Simulation summary

formula	space group	system	method	remark	highest phonon wavenumber at q = 0 (without LO–TO splitting) [cm-1]	measured
ordered Ba₀.₅Ca₀.₅TiO₃	Amm2, orthorhombic	(001) plane strained biaxially by +2%, remaining dimensions unchanged	DFT-PBE	without LO-TO splitting	666	-
P	-	freestanding sheet	PET-OMat-S (machine-learned potential)	without LO-TO splitting	515	-
TiAgAl₂	P4/mmm, tetragonal	pressurized to 6 GPa	DFT-PBE	without LO-TO splitting	351	-
AlAs	-	-4.5% isotropic strain within the (110) plane	DFT-PBE	without LO-TO splitting	376	unstrained AlAs (zinc blende, F-43m): highest zone-centre phonon = 363 cm⁻¹ (Raman)